Simulation summary

monoclinic AgAl₃ (P2₁/m, No. 11) by HSE06 (remark: doubtful: it includes the strain energy of another functional's geometry) -> formation energy 0.0 eV/atom
monoclinic Na₂YAsO₄ (P2/m, No. 10) by PBEsol -> formation energy -2.0 eV/atom
tetragonal Cs₃AgAuI (I4/mmm, No. 139) by MS-PBEl -> formation energy -0.6 eV/atom
CsCl-type TiRu by revTPSS -> formation energy -0.8 eV/atom; vs expt.: formation enthalpy = -154 kJ/mol, or -0.798 eV per atom (by calorimetry)
hexagonal Ti₄InAlC₂ (P-6m2, No. 187) by SCAN -> formation energy -0.8 eV/atom
trigonal Li₂ZrP₂ (P-3m1, No. 164) by WC -> formation energy -1.0 eV/atom
stannite Ag₂CdGeSe₄ by MACE-MPA-0 (machine-learned potential) -> formation energy -0.3 eV/atom
Heusler ZrNi₂Ga by HSE06 -> formation energy -0.6 eV/atom
trigonal HfPtSSe₃ (P3m1, No. 156) by r2SCAN+SOC (remark: doubtful: it includes the strain energy of another functional's geometry) -> formation energy -1.1 eV/atom
tetragonal CaOs₂As₂ (I4/mmm, No. 139) by r2SCAN -> formation energy -0.4 eV/atom
tetragonal Ba₂SrInO (P4/mmm, No. 123) by MS-PBEl -> formation energy -1.2 eV/atom
rhombohedral PbGeSi₆ (R3m, No. 160) by LDA (remark: doubtful: it includes the strain energy of another functional's geometry) -> formation energy 0.2 eV/atom
tetragonal V₂NbSi₂ (P4/mbm, No. 127) by r2SCAN -> formation energy -0.5 eV/atom
trigonal Ni₉Ga₂Ge (P-3m1, No. 164) by PBEsol -> formation energy -0.3 eV/atom
Ti2Nb3 (R-3m) by SevenNet-0 (machine-learned potential) -> formation energy 0.0 eV/atom
L12 CrCo₃ by PBEsol -> formation energy 0.0 eV/atom
rhombohedral InTaF₆ (R-3m, No. 166) by r2SCAN -> formation energy -3.1 eV/atom
tetragonal Ni₂CuIn (I4/mmm, No. 139) by HSE06 (remark: doubtful: it includes the strain energy of another functional's geometry) -> formation energy -0.1 eV/atom
monoclinic Ga₂SnTe₄ (C2/m, No. 12) by PBEsol -> formation energy -0.2 eV/atom
tetragonal EuFeGe₃ (I4mm, No. 107) by PBEsol -> formation energy -0.5 eV/atom
monoclinic NaLiLaYTe₄ (P2/m, No. 10) by LDA -> formation energy -1.3 eV/atom
cubic Ba₂ZnCd (Fm-3m, No. 225) by MS1 -> formation energy -0.2 eV/atom
trigonal MgZn₅Se₆ (P3m1, No. 156) by LDA -> formation energy -0.7 eV/atom
orthorhombic CaZn₂O₃ (Immm, No. 71) by r2SCAN -> formation energy -2.1 eV/atom